Calculated properties

HISS run on hexagonal Ti₄Al₃ (space group P6/mmm, No. 191), shear strain of +3% between the [11̄00] and [0001] directions finished: electronic density of states near the Fermi level (within about 0.2 eV) = 0.360 states/eV per atom, E_strained − E_unstrained = 5.001 meV atom⁻¹, shearing stress (τ) = 3.339 GPa
GGA-PBEsol run on AgCu2SbTe4 (space group I-42m), at 4 GPa finished: electronic density of states near the Fermi level (within about 0.2 eV) = 0.215 states/eV per atom
GGA-PBEsol run on TaW2 (space group Cmme) finished: electronic density of states near the Fermi level (within about 0.2 eV) = 0.502 states/eV per atom, isotropically averaged Drude plasma energy = 6.417 eV, orientation-averaged ρλ product = 9.798 10⁻¹⁶ Ω m²
HSE06 run on D022 TaNi₃ (space group I4/mmm, No. 139), biaxially strained by -1.2% in the (100) plane finished: electronic density of states near the Fermi level (within about 0.2 eV) = 0.262 states/eV per atom, average Fermi velocity = 6.345 10⁵ m/s, E_strained − E_unstrained = 3.483 meV atom⁻¹, average in-plane normal stress (+ tensile, − compressive) = -4.009 GPa
HSE06 run on trigonal GaGeSb (space group P3̄m1, No. 164) finished: electronic density of states near the Fermi level (within about 0.2 eV) = 0.045 states/eV per atom, Voigt–Reuss–Hill shear modulus = 36.95 GPa, isotropic Young's modulus in the Voigt–Reuss–Hill (VRH) scheme = 90.85 GPa, elastic tensor component C11 = 106.7 GPa, elastic tensor component C12 = 31.43 GPa, elastic tensor component C13 = 26.09 GPa
mBEEF run on hexagonal Ti₂CSb (space group P6₃/mmc, No. 194) finished: electronic density of states near the Fermi level (within about 0.2 eV) = 0.629 states/eV per atom
GGA-PBEsol run on cubic Li₃Tl (space group Fm3̄m, No. 225), under an applied pressure of 3 GPa finished: electronic density of states near the Fermi level (within about 0.2 eV) = 0.357 states/eV per atom, average Fermi velocity = 8.987 10⁵ m/s
rSCAN run on rhombohedral PdSnF₆ (space group R3̄, No. 148), biaxially strained by +1.5% in the (0001) plane finished: electronic density of states near the Fermi level (within about 0.2 eV) = 0.868 states/eV per atom
HSE06 run on orthorhombic V₂Nb₂CN₃ (space group Amm2, No. 38) finished: electronic density of states near the Fermi level (within about 0.2 eV) = 0.426 states/eV per atom
r²SCAN+rVV10 run on orthorhombic FrNiH (space group Cmcm, No. 63) finished: electronic density of states near the Fermi level (within about 0.2 eV) = 0.343 states/eV per atom
r²SCAN run on hexagonal yttrium disilicide, uniaxially strained by +1.2% along [11̄00] finished: electronic density of states near the Fermi level (within about 0.2 eV) = 0.536 states/eV per atom, average Fermi velocity = 7.307 10⁵ m/s, tension-positive uniaxial stress = -2.195 GPa
TM run on orthorhombic V₅Sn (space group Cmmm, No. 65) finished: electronic density of states near the Fermi level (within about 0.2 eV) = 0.926 states/eV per atom
MS-PBEl run on tetragonal iron platinum (FePt) (space group P4/nmm, No. 129) (remark: doubtful: it relaxed to a cell whose proportions differ from the given one's by over 8%) finished: electronic density of states near the Fermi level (within about 0.2 eV) = 0.714 states/eV per atom, average Fermi velocity = 3.879 10⁵ m/s, near-EF spin polarization = -57.26 %, maximum atom-resolved spin moment = 2.978 Bohr magnetons; vs measured: FePt (P4/mmm): ordered moment 2.8 μB (for Fe)
r²SCAN+D3(BJ) run on trigonal Hf₂ZrSeTe₅ (space group P3m1, No. 156), under an applied pressure of 8 GPa finished: electronic density of states near the Fermi level (within about 0.2 eV) = 0.253 states/eV per atom
MS-B86bl run on orthorhombic Zr₂HfC₃ (space group Immm, No. 71) finished: electronic density of states near the Fermi level (within about 0.2 eV) = 0.140 states/eV per atom
HSE06 run on cubic Ru₂CuAl (space group Fm3̄m, No. 225) finished: electronic density of states near the Fermi level (within about 0.2 eV) = 0.986 states/eV per atom, average Fermi velocity = 4.047 10⁵ m/s, Voigt–Reuss–Hill shear modulus = 98.33 GPa, isotropic Young's modulus in the Voigt–Reuss–Hill (VRH) scheme = 257.7 GPa, Poisson's ratio from the Hill-averaged bulk and shear moduli = 0.310, longitudinal sound speed in the polycrystalline material = 6.159 km/s
r²SCAN run on orthorhombic Ti₃Pb (space group Cmcm, No. 63) finished: electronic density of states near the Fermi level (within about 0.2 eV) = 0.965 states/eV per atom
r²SCAN+rVV10 run on monoclinic ordered CdPbP₁.₅Sb₀.₅ (space group C2, No. 5) finished: electronic density of states near the Fermi level (within about 0.2 eV) = 0.023 states/eV per atom
GGA-PBEsol run on Sn2Si3 (space group Imm2), at 4.5 GPa finished: electronic density of states near the Fermi level (within about 0.2 eV) = 0.083 states/eV per atom
HSE06 run on tetragonal LaMo₂Si₂C (space group P4/mmm, No. 123) finished: electronic density of states near the Fermi level (within about 0.2 eV) = 0.332 states/eV per atom, Voigt–Reuss–Hill shear modulus = 114.8 GPa, isotropic Young's modulus in the Voigt–Reuss–Hill (VRH) scheme = 284.9 GPa, elastic tensor component C11 = 411.3 GPa, elastic tensor component C12 = 100.1 GPa, elastic tensor component C13 = 83.94 GPa
vdW-DF-cx run on Heusler Co2MnGa (space group Fm-3m), +1% biaxial strain in the (111) plane finished: electronic density of states near the Fermi level (within about 0.2 eV) = 0.607 states/eV per atom, average Fermi velocity = 1.841 10⁵ m/s, near-EF spin polarization = 70.23 %, maximum atom-resolved spin moment = 2.723 Bohr magnetons; vs measured: unstrained Co2MnGa (L21, Fm-3m): ordered moment 3 μB (for Mn)
rVV10 run on rhombohedral niobium disulfide (NbS₂) (space group R3̄m, No. 166), biaxially strained by -1.5% in the (0001) plane finished: electronic density of states near the Fermi level (within about 0.2 eV) = 0.599 states/eV per atom, average Fermi velocity = 4.317 10⁵ m/s, E_strained − E_unstrained = 4.746 meV atom⁻¹, average in-plane normal stress (+ tensile, − compressive) = -2.597 GPa
LDA run on tetragonal Hf₂ZrAg (space group P4/mmm, No. 123) finished: electronic density of states near the Fermi level (within about 0.2 eV) = 0.675 states/eV per atom, average Fermi velocity = 3.450 10⁵ m/s
OFR2 run on L12 AuAg₃ (remark: doubtful) finished: electronic density of states near the Fermi level (within about 0.2 eV) = 0.303 states/eV per atom, average Fermi velocity = 10.81 10⁵ m/s
revTPSS run on TiMo2 (space group Fmmm) finished: electronic density of states near the Fermi level (within about 0.2 eV) = 1.026 states/eV per atom, average Fermi velocity = 4.568 10⁵ m/s
GGA-PBEsol run on rhombohedral Mg₂Ni₃As (space group R3̄m, No. 166) finished: electronic density of states near the Fermi level (within about 0.2 eV) = 0.530 states/eV per atom, Voigt–Reuss–Hill shear modulus = 69.52 GPa, isotropic Young's modulus in the Voigt–Reuss–Hill (VRH) scheme = 177.5 GPa, elastic tensor component C11 = 222.6 GPa, elastic tensor component C12 = 75.69 GPa, elastic tensor component C13 = 81.07 GPa
r²SCAN run on ZrNi2P2 (space group P-3m1) (remark: doubtful: the average over energy may be far from the value at the Fermi level itself, and can even change the other way) finished: electronic density of states near the Fermi level (within about 0.2 eV) = 0.720 states/eV per atom
HSE12 run on Ca2Sn3Al (space group Cm) finished: electronic density of states near the Fermi level (within about 0.2 eV) = 0.367 states/eV per atom
MS0 run on trigonal Ni₂In₃ (space group P3̄m1, No. 164) finished: electronic density of states near the Fermi level (within about 0.2 eV) = 0.319 states/eV per atom
LDA run on Zr2AuCu (space group P4/mmm) (remark: doubtful) finished: electronic density of states near the Fermi level (within about 0.2 eV) = 1.121 states/eV per atom
HSE06 run on trigonal SiGe₄C (space group P3m1, No. 156), under an applied pressure of 1.5 GPa finished: electronic density of states near the Fermi level (within about 0.2 eV) = 0.057 states/eV per atom
r²SCAN run on tetragonal NaBaZr₂O₆ (space group P4/mmm, No. 123) finished: electronic density of states near the Fermi level (within about 0.2 eV) = 0.571 states/eV per atom